Rh$_{6}$ZnIn$_{5}$ in #65
functional: DFT-r2SCAN
DOS at E$_{F}$: 0.21 per eV per atom

TaPd3Pt4 in I4/mmm
functional: DFT-r2SCAN
DOS at E$_{F}$: 0.61 per eV per atom

VMo2Si6 in C222
functional: DFT-r2SCAN
elastic constant C$_{11}$: 419 GPa
elastic constant C$_{12}$: 69.0 GPa
elastic constant C$_{13}$: 103 GPa
elastic constant C$_{22}$: 418 GPa
elastic constant C$_{23}$: 96.6 GPa
elastic constant C$_{33}$: 473 GPa

ordered YIn$_{0.5}$Ga$_{1.5}$ in #69
functional: DFT-r2SCAN
Im ε$_{inter}$ at ħω = 0.5 eV: 14
Im ε$_{inter}$ at ħω = 0.75 eV: 9.3
Im ε$_{inter}$ at ħω = 1 eV: 7.9
Im ε$_{inter}$ at ħω = 1.25 eV: 12
Im ε$_{inter}$ at ħω = 1.5 eV: 19
Im ε$_{inter}$ at ħω = 2 eV: 17

LaCo$_{2}$B$_{2}$ in #139
functional: DFT-r2SCAN
La 5d partial density of states at the Fermi level per eV per La atom: 0.54
La 4f partial density of states at the Fermi level per eV per La atom: 0.10
Co 3d partial density of states at the Fermi level per eV per Co atom: 0.45
B 2p partial density of states at the Fermi level per eV per B atom: 0.17

La2Au4ZnGa3 in P-4m2
functional: DFT-r2SCAN
optical reflectivity R at 450 nm: 48 %
optical reflectivity R at 550 nm: 59 %
optical reflectivity R at 633 nm: 59 %
optical reflectivity R at 650 nm: 60 %

Ta$_{2}$WCo$_{9}$ in #123
functional: DFT-r2SCAN
unscreened Drude ħω_p: 3.48 eV
lowest principal unscreened plasma frequency: 3.21 eV
position of the lowest plasmon resonance: 10.71 eV
solar absorptance of an opaque sample: 38 %
T$_{lum}$ (film thickness 10 nm): 8 %
hyperbolic spectral bandwidth Δ(ħω): 0.00 eV

AgVTeO$_{6}$ in #163
functional: DFT-r2SCAN
basal-plane hole effective mass: 1.7 m_e
m$_{h}$* along c: 1.2 m_e

Y$_{3}$NiPd in #12
functional: DFT-r2SCAN
DOS at E$_{F}$: 0.78 per eV per atom

ordered Ta$_{0.5}$Nb$_{0.5}$Se$_{2}$ in #187
functional: r²SCAN+rVV10
pressure derivative of the band gap: -27.2 meV/GPa
calculated band-gap deformation potential dE_g/d ln V: 0.91 eV
calculated volume deformation potential of the minimum direct band gap: 1.19 eV
volume dependence of the magnetic moment, ∂ln m/∂ln V: 0.95
bulk modulus (K): 33.4 GPa

PuB$_{2}$O$_{6}$ in #5
functional: r²SCAN+rVV10
CB effective mass m$_{n}$* within the layers: 12 m_e
electron DOS effective mass: 16 m_e
CB effective density of states at 300 K: 1.7e+21 cm^-3
spacing of the two lowest conduction bands in the spin channel of the CBM: 0.82 eV
energy separation to the opposite-spin conduction band minimum: 0.38 eV
effective hole mass: 4.9 m_e

SrAl2O4 in Ama2
functional: DFT-r2SCAN
electron DOS effective mass: 0.46 m_e
CB effective density of states at 300 K: 7.8e+18 cm^-3
spacing of the two lowest CBs: 1.70 eV
effective hole mass: 3.1 m_e
effective hole mass for density of states calculations: 4.8 m_e
effective density of states in the valence band at 300 K: 2.7e+20 cm^-3

Gd2S3-type yttria
functional: r²SCAN shifted to the HSE06 gap
refractive index n along [100] at λ = 589 nm: 2.04
refractive index along the b axis at 589 nm: 2.09
RI at 589 nm (along c): 2.05
experiment: Y2O3 (Ia-3): refractive index 1.914 (ceramic, at 587.6 nm), refractive index 1.89 (polycrystal, at 1060 nm)

Sr$_{2}$Pt$_{4}$CuSn$_{3}$ in #115
functional: DFT-r2SCAN
Im ε$_{inter}$ at ħω = 3 eV: 8.0
Im ε$_{inter}$ at ħω = 5 eV: 5.5

Rb$_{3}$Zn$_{2}$F$_{9}$ in #167
functional: DFT-r2SCAN
electron occupation of the 4p subshell per rubidium atom: 6.0
occupied Rb 4p band centre relative to E$_{F}$: -6.97 eV
electron occupation of the 3d subshell per zinc atom: 9.7
occupied Zn 3d band centre relative to E$_{F}$: -4.65 eV
electron occupation of the 2p subshell per fluorine atom: 5.7
occupied F 2p band centre relative to E$_{F}$: -1.76 eV

Ta$_{7}$Nb$_{2}$Pd in #2
functional: DFT-r2SCAN
ρλ figure of merit along the worst transport axis: 16.1 ×10⁻¹⁶ Ω m²